Calculated properties

sX-LDA gives trigonal As₂Cd₂Mg (P3̄m1, No. 164) a calculated minimum direct energy gap of 0.291 eV.
DFT-HSE06 predicts that Mg3Sb2 (P-3m1) has a calculated minimum direct energy gap of 1.731 eV.
DD-RSH-CAM predicts that B2 barium telluride (under biaxial strain of -1% in the (001) plane) has a calculated minimum direct energy gap of 1.686 eV.
DFT-HSE06 predicts that Y3TaSe7 (Cmcm) has a calculated minimum direct energy gap of 1.110 eV.
DFT-HSE06 gives RbYS2 (P63/mmc) a calculated minimum direct energy gap of 4.043 eV.
WC gives Sb2O2S (C2/c) a calculated minimum direct energy gap of 0.986 eV.
DFT-HSE06 gives rhombohedral strontium hexafluorosilicate (R3̄, No. 148) (cell parameters taken from CaSiF₆) a calculated minimum direct energy gap of 10.20 eV.
DFT (LDA) predicts that tetragonal Rb₄SSe (P4/mmm, No. 123) (under biaxial strain of +1% in the (001) plane) has a calculated minimum direct energy gap of 1.617 eV.
PBEsol+D3(BJ) predicts that tetragonal At₃Ba₄H₄I (I4mm, No. 107) has a calculated minimum direct energy gap of 2.708 eV.
DD-r2SCANH gives CsTaN2 (I-42d) a calculated minimum direct energy gap of 3.555 eV. Experimentally, CsTaN2 (Fd-3m) has a band gap of 2.2 eV (powder, diffuse reflectance).
M05-2X predicts that rhombohedral C₃N₆Sc₂ (R3̄c, No. 167) has a calculated minimum direct energy gap of 7.740 eV.
AM05 gives trigonal NOP (P3₂, No. 145) a calculated minimum direct energy gap of 5.675 eV.
vdW-DF predicts that rock-salt yttrium nitride (under biaxial strain of +1% in the (001) plane) has a calculated minimum direct energy gap of 0.778 eV. When unstrained YN (Fm-3m) is measured, the smallest direct gap is 1.45 eV (powder, optical absorption edge).
DD-r2SCANH predicts that 1T-tin diselenide (at p = 2 GPa) has a calculated minimum direct energy gap of 1.885 eV. Experiment gives SnSe2 (CdI2 type, P-3m1) at ambient pressure a smallest direct gap of 1.97 eV (single crystal, 77 K, allowed direct transitions, optical absorption edge).
HSE12 predicts that monoclinic AlAsGa₃Sb₃ (Cm, No. 8) has a calculated minimum direct energy gap of 0.739 eV.
DFT-PBEsol gives rhombohedral Bi₂Cs₃Li₃ (R3̄m, No. 166) a calculated minimum direct energy gap of 1.012 eV.